First-principles data

Compound & Symmetry & Method & Remark & Result & experiment \\
\hline
Th3N4 (thorium(IV) nitride) & R-3m & optB88-vdW & - & atomic volume 17.1 Å3/atom & volume = 16.96 Å³/atom (diffraction) \\
chalcostibite copper antimony disulfide & - & DFT-HSE06 & - & formation energy from the elements -0.31 eV/atom & formation enthalpy = -119 kJ/mol (298 K, EMF) \\
NiO (nickel oxide) & Fm-3m & MS2 & - & formation energy from the elements -1.11 eV/atom & formation enthalpy = -244 kJ/mol (298 K) \\
MgAl2O4 spinel & Fd-3m & AM05 & - & bulk modulus B 187 GPa & bulk modulus = 196 GPa (spinel) \\
α-BeH2 & Ibam & r2SCAN+D3 & - & atomic volume 7.5 Å3/atom & volume = 8.09 Å³/atom (diffraction) \\
CeAl2 (cerium dialuminide) & Fd-3m & DFT-PBEsol & - & C33 169 GPa; C44 40.4 GPa; C66 40.4 GPa & - \\
rock-salt cesium hydride & Fm-3m & RPBE & - & calculated minimum direct energy gap 2.69 eV & band gap = 4.4 eV (at zero pressure) \\
CdCl2-type NiI2 & R-3m & r2SCAN+rVV10 & - & formation energy from the elements -0.34 eV/atom & formation enthalpy = -22.4 kcal/mol (298 K) \\
hexagonal yttrium disilicide & - & r2SCAN0 & - & formation energy from the elements -0.50 eV/atom & - \\
Sn4As3 & R-3m & OFR2 & - & atomic volume 24.6 Å3/atom & volume = 24.76 Å³/atom (diffraction) \\
rock-salt thulium arsenide & Fm-3m & DFT-PBE & - & atomic volume 23.6 Å3/atom & volume = 23.28 Å³/atom (diffraction) \\
Cu3N & Pm-3m & vdW-DF-cx & - & formation energy from the elements 0.28 eV/atom & formation enthalpy = 74.4 kJ/mol (D0_9, 298.15 K) \\
GaPd & P2_13 & revTPSS & - & cell parameter a 4.877 Å & a = 4.89 Å (powder X-ray diffraction) \\
Ni2MnIn & Fm-3m & BLYP & - & formation energy from the elements -0.03 eV/atom & formation enthalpy = -98 kJ/mol (give or take 0.021, by direct reaction calorimetry) \\
Cs2AgBiBr6 & Fm-3m & RPBE & - & cell parameter a 11.805 Å & a = 11.27 Å (cubic double perovskite, single crystal, single-crystal X-ray diffraction) \\
antifluorite Mg2Ge & Fm-3m & DFT (LDA) & - & C33 120 GPa; C44 47.5 GPa; C66 47.5 GPa & C44 = 46.5 GPa \\
CaSnO3 (calcium stannate) & Pnma & revPBE+D3 & - & calculated band gap E_g 2.57 eV & optical gap = 4.44 eV (perovskite) \\
skutterudite Ru4LaP12 & - & DFT-r2SCAN & - & C33 316 GPa; C44 113 GPa; C66 113 GPa & - \\
Ca2CuO3 & Immm & BLYP & - & longitudinal sound speed c_l 6.67 km s⁻¹; S-wave velocity V_S 3.71 km s⁻¹; Debye temperature (Θ_D) 507 K & Debye temperature = 521 K (single crystal, calorimetric, heat capacity) \\
KPb2Cl5 (potassium lead chloride) & P2_1/c & DFT-HSE06 & it relaxed far from the starting structure; the highest of several in any direction & LO phonon frequency at Γ 227 1/cm & - \\
zinc aluminate spinel & Fd-3m & optB88-vdW & - & calculated minimum direct energy gap 4.04 eV & - \\
monoclinic gallium telluride & - & DFT-PBEsol & - & formation energy from the elements -0.32 eV/atom & formation enthalpy = -78.8 kJ/mol, or -0.40835 eV/atom (298 K, calorimetry) \\
α-magnesium hydride & P4_2/mnm & DFT-r2SCAN & - & atomic volume 10.0 Å3/atom & volume = 10.27 Å³/atom (diffraction) \\
mercury indium sulfide thiospinel & - & DFT-HSE06 & - & calculated band gap E_g 1.45 eV & band gap = 2.0 eV (spinel, 300 K, direct, optical) \\